First-principles data

Cu2GeSe3 (Cc) (+1.2% shear strain between [100] and [010]) was studied in r²SCAN0 (remark: doubtful), where its calculated band-gap energy equals 1.18 eV. Experimentally, unstrained Cu2GeSe3 (Cc) has a band gap of 0.81 eV (300 K, optical absorption edge).

BaCaSnBiO6 (F-43m) (at 6 GPa) was studied in DFT-HSE06, where its calculated band-gap energy equals 0.00 eV.

WNb3S4Se2Te2 (P3m1, No. 156) was studied in r²SCAN+D3(BJ), where its calculated band-gap energy equals 0.00 eV.

Pb3SnHgS5 (R3m, No. 160) was studied in DFT-PBEsol, where its calculated band-gap energy equals 0.30 eV.

Within HSEsol, caesium tellurite (P321, No. 150) is found to have a calculated band-gap energy of 4.60 eV.

Within DFT-HSE06, Hf3C2 (P-3m1, No. 164) is found to have a calculated band-gap energy of 0.00 eV.

Sc6Sn2O (P-3m1) was studied in DFT-HSE06, where its calculated band-gap energy equals 0.00 eV.

Within TM, Mg4Mo2N (I4/mmm) is found to have a calculated band-gap energy of 0.00 eV.

Within HISS, TaRuCu3Pt (Cm, No. 8) (Cm order with 42% unlike pairs) is found to have a calculated band-gap energy of 0.00 eV.

Within DFT-r2SCAN, SrCa3Po4 (Pm-3m, No. 221) (+0.5% biaxial strain in the (110) plane) is found to have a calculated band-gap energy of 1.85 eV.

Within HSE06+D3(BJ), CAl4Br6O (R3m, No. 160) (on the lattice of CAl4Cl6O) is found to have a calculated band-gap energy of 2.80 eV.

Within DFT-PBEsol, Li2ZnGeSe4 (I-42m, No. 121) is found to have a calculated band-gap energy of 1.20 eV. Experiment gives Li2ZnGeSe4 (monoclinic, Pc) a band gap of 1.86 eV.

Within HSE12s, SbN9 (R-3) (at 0.5 GPa) is found to have a calculated band-gap energy of 3.80 eV.

Within DFT-PBEsol, MnZn2InN (P4/mmm, No. 123) is found to have a calculated band-gap energy of 0.00 eV.

CaGaAlSe3Te (P1, No. 1) was studied in DFT-HSE06, where its calculated band-gap energy equals 3.01 eV.

Within HISS, MnNi2Ga (P4/mmm, No. 123) is found to have a calculated band-gap energy of 0.00 eV. Measurements on MnNi2Ga (phase not stated) find a band gap of 0 eV (metallic, no gap).

CsYCdCl6 (P312, No. 149) was studied in AM05, where its calculated band-gap energy equals 4.18 eV.

Within PBEsol0, CuAlW2O8 (P-3m1, No. 164) is found to have a calculated band-gap energy of 4.58 eV.

Within DFT-HSE06, In2Ga3Al2P7 (R3m, No. 160) (-1.5% uniaxial strain along [1-100]) is found to have a calculated band-gap energy of 1.67 eV.

SnSSe (Ima2, No. 46) (Ima2 order with 71% unlike pairs) was studied in HSE06+D3(BJ), where its calculated band-gap energy equals 2.70 eV. Experiment gives SnSSe (alloy, P-3m1) a band gap of 1.59 eV (nanostructure, diffuse reflectance).

Hf2SnS4Se2 (P3m1, No. 156) (at 0.5 GPa) was studied in HSE12s, where its calculated band-gap energy equals 1.27 eV.

Within M05-2X, Na2AuGaF6 (C2/m, No. 12) (+1% biaxial strain in the (100) plane) is found to have a calculated band-gap energy of 8.20 eV.

BaAgN (C2/c, No. 15) (-1.2% uniaxial strain along [010]) was studied in DFT-HSE06, where its calculated band-gap energy equals 1.17 eV.

SrCaTe4 (P4/nbm, No. 125) (+1.6% uniaxial strain along [110]) was studied in HSEsol, where its calculated band-gap energy equals 0.69 eV.

Within BEEF-vdW, Ta8Ru3Cd (P4/mmm) is found to have a calculated band-gap energy of 0.00 eV.

Cr2SbTe6 (P-31m, No. 162) was studied in HSEsol, where its calculated band-gap energy equals 0.00 eV.

Within rev-vdW-DF2, HfVSnS6 (P3m1) (spins alternating (10-10) planes) is found to have a calculated band-gap energy of 0.00 eV.

cubic Mn3Ga (Fm-3m, No. 225) was studied in HISS, where its calculated band-gap energy equals 0.00 eV. In the lab, Mn3Ga (tetragonal DO22, I4/mmm) shows a band gap of 0 eV (a metal, no gap).

Within DFT-HSE06, aluminum orthotantalate (Cmc21, No. 36) is found to have a calculated band-gap energy of 4.77 eV.

Within DFT-HSE06, VTi2Si3C6 (P3m1, No. 156) (at 2 GPa) is found to have a calculated band-gap energy of 0.00 eV.

T1-phase sodium metaniobate (Cmcm, No. 63) was studied in DFT-HSE06, where its calculated band-gap energy equals 3.08 eV. In the lab, NaNbO3 (Pbcm) shows a band gap of 3.48 eV.

Within DFT-HSE06, a nanosheet of Al2TeSe is found to have a calculated band-gap energy of 2.34 eV.